First-principles data

Formula; Symmetry; Theory; Result; observed
rutile titanium dioxide; P4_2/mnm; optB88-vdW; "single-crystal elastic constant C33 481 GPa; single-crystal elastic constant C44 119 GPa; single-crystal elastic constant C66 222 GPa"; C33 483.95 GPa (rutile, single crystal, 298 K), C44 124 GPa (rutile, 298 K), C66 194 GPa (rutile, single crystal, 293 K)
La4310; Cmce; AM05; spin magnetic moment μ_S on the nickel atom 0.00 μB; -
A15 Nb3Ge; Pm-3n; vdW-DF-cx; "longitudinal sound speed c_l 5.61 km s⁻¹; shear-wave speed 2.74 km s⁻¹; θ_D 359 K"; longitudinal speed of sound 5.78 km/s (300 K), transverse speed of sound 2.9 km/s (300 K), Debye temperature 302 K
D03 GaFe3; Fm-3m; r²SCAN+D3; cell parameter a 5.766 Å; a = 5.812 Å
hexagonal zinc sulfide; -; r2SCAN; "single-crystal elastic constant C33 152 GPa; single-crystal elastic constant C44 29.6 GPa; single-crystal elastic constant C66 34.5 GPa"; C33 140 GPa (single crystal, ultrasonic), C44 28 GPa (single crystal, ultrasonic), C66 32.4 GPa
Ru2Ge3; P-4c2; PBE; "cell parameter a 5.779 Å; lattice parameter c 9.352 Å"; a = 5.67, c = 9.184 Å (diffraction)
K2FeGe3Se8; P21; LDA; formation energy per atom -0.5 eV per atom; -
barium hexaboride; Pm-3m; HSEsol; cell parameter a 4.237 Å; a = 4.271 Å (CaB6 type, 300 K, X-ray diffraction)
palladium iodate; Pbca; HSE06; atomic volume 16 Å3/atom; volume 14.76 Å³/atom (293 K, diffraction)
tetragonal spinel LiZnNbO4; P4322; HSE06+D3; high-frequency dielectric constant ε_∞ 3.93; -
rhombohedral samarium; -; PBE0; atomic volume 36 Å3/atom; volume 33.12 Å³/atom (diffraction)
barium manganite; P6_3mc; r2SCAN; spin magnetic moment μ_S on the manganese atom 2.40 μB; BaMnO3 (hexagonal, P63/mmc): ordered moment 3 μB (for Mn, 1.8 K)